Q: What does PBEsol give for the (110) cubic AgAuSn surface (space group F-43m) (13.6 Å thick)?
A: The work function is 4.53 eV.

Q: What does PBEsol give for a Sb substitutional on Cu in tetragonal Mg4CuO5 (space group I4/mmm) (sublattice concentration 1/5)?
A: The substitutional energy is -0.58 eV.

Task: estimate the HSE03 result for cubic MgYPdAg (space group F-43m).
Answer: computed bandgap energy 0.00 eV

Q: What does HSE06 give for neutral Ir on the Ga site (13-fold site) in rhombohedral SrIrRh2Ga4 (space group R-3m) (relative to the pure elements, supercell of 32 atoms) (remark: doubtful: it includes the strain energy of another functional's geometry)?
A: The defect formation energy is 2.32 eV.

Task: estimate the MACE-MPA-0 (machine-learned potential) result for orthorhombic ScPd4ZnInGa (space group Immm) (remark: doubtful: it relaxed to a cell whose proportions differ from the given one's by over 8%).
Answer: G_H 26.88 GPa, modulus of elasticity (Hill average) 74.76 GPa, max. Γ phonon freq. (computed cell) 225.4 cm⁻¹, E_mix (ref. ScPd4ZnGa2 and ScPd4ZnIn2, both Immm) 8.372 meV/atom, ν (Hill average) 0.390 and longitudinal wave speed c_L in a polycrystal 4.036 km s⁻¹

Q: What does PBEsol give for tetragonal La4AlIn3O4 (space group I4mm)?
A: The density of states within about 0.4 eV of the Fermi energy is 0.440 states/eV per atom and the E_mix (ref. LaInO and LaAlO, both P4/nmm) is 1.791 meV/atom.

Task: estimate the PET-MAD-S 1.6 (machine-learned potential) result for monoclinic Ag8SbAsP (space group C2).
Answer: ΔH_f 0.14 eV/atom

Q: What does PBEsol give for trigonal K2PdNiH6 (space group P-3m1)?
A: The density of states within about 0.4 eV of the Fermi energy is 0.116 states/eV per atom.

Task: estimate the PET-OMat-S (machine-learned potential) result for tetragonal Cr2MoAu12 (space group I4/m).
Answer: C44 51.88 GPa, max. Γ phonon freq. (computed cell) 180.0 cm⁻¹, E_mix (ref. CrAu4 and MoAu4, both I4/m) -7.234 meV/atom, ν (Hill average) 0.344, longitudinal wave speed c_L in a polycrystal 2.995 km s⁻¹ and transverse acoustic velocity v_T in polycrystalline form 1.459 km s⁻¹

Task: estimate the HSE06 result for a Mn substitutional on Cu (next to 3 Cu and 9 Pt) in trigonal Pt2Cu (space group P3m1) (sublattice concentration 1/12) (remark: doubtful: it includes the strain energy of another functional's geometry).
Answer: substitutional energy -1.35 eV

Task: estimate the PBEsol result for a neutral Zn-on-Ni antisite (next to 10 Ni and 2 Zn) in Ni7Zn (space group Fm-3m) (32-atom cell, Ni-rich).
Answer: defect formation energy 0.23 eV

Task: estimate the PET-OMat-S (machine-learned potential) result for orthorhombic Ta6W5Al (space group Immm).
Answer: G_H 81.09 GPa, modulus of elasticity (Hill average) 217.2 GPa, ν (Hill average) 0.340, longitudinal wave speed c_L in a polycrystal 4.501 km s⁻¹, transverse acoustic velocity v_T in polycrystalline form 2.218 km s⁻¹ and θ_D from the mean sound velocity 288.0 K

Task: estimate the PBEsol result for the (11-20) hexagonal FrPbCO3F surface (space group P-6m2) (5.4 Å thick).
Answer: ionization potential 5.31 eV

Task: estimate the HSE06 result for monoclinic LaY5As3P3 (space group Cm) (remark: doubtful: it includes the strain energy of another functional's geometry).
Answer: ΔH_f -1.82 eV/atom

Q: What does HISS give for SrCuNiF6 (space group C2)?
A: The computed bandgap energy is 5.85 eV.

Task: estimate the r²SCAN+D3(BJ) result for triclinic Hf2ZrTiAsS7 (space group P1) (close dopant pair) (remark: doubtful).
Answer: pair interaction energy E_int (negative values indicate attraction) -1.629 eV

Task: estimate the r2SCAN result for the (010) monoclinic Cs4IrO4 surface (space group C2/m) (13.3 Å thick).
Answer: mean NN distance 2.336 Å, slab thickness d between the centres of the outermost atoms 12.40 Å and minimum interatomic distance 1.882 Å

Task: estimate the HSE06 result for tetragonal TaRu3IrCo3 (space group P-4m2).
Answer: density of states within about 0.4 eV of the Fermi energy 0.660 states/eV per atom

Experiment gives Sr2CuO2Br (R-3m) a = 4.024, c = 28.511 Å (diffraction).
Q: What does HSE06 give for rhombohedral Sr2CuO2Br (space group R-3m)?
A: The lattice constant a is 4.028 Å, the lattice parameter c is 28.67 Å, the density is 4.336 g/cm^3, the mean NN distance is 2.255 Å and the minimum interatomic distance is 1.804 Å.

Task: estimate the LDA result for Li substituting for Ag in AgCu7 (space group Fmmm) (1 in 4) (remark: doubtful: it includes the strain energy of another functional's geometry).
Answer: substitutional energy -0.53 eV

Q: What does r2SCAN give for orthorhombic SrCuInSeS2 (space group Cmc2_1)?
A: The density is 5.202 g/cm^3, the mean NN distance is 2.519 Å, the lattice constant a is 3.930 Å, the b-axis lattice constant is 12.86 Å, the lattice parameter c is 10.34 Å and the mean nearest-neighbour (NN) separation for sulfur is 2.335 Å.

Q: What does r²SCAN+SOC give for tetragonal Pt5InBi (space group P4/mmm)?
A: The density of states within about 0.4 eV of the Fermi energy is 0.372 states/eV per atom.

Q: What does r²SCAN+SOC give for a Ge substitutional on W in cubic WAl12 (space group Im-3) (sublattice concentration 1/4)?
A: The density of states within about 0.4 eV of the Fermi energy is 0.303 states/eV per atom.

Task: estimate the r2SCAN result for Mg substituting for In in Zr6AgIn (space group Pm-3) (1 in 4).
Answer: substitutional energy 1.60 eV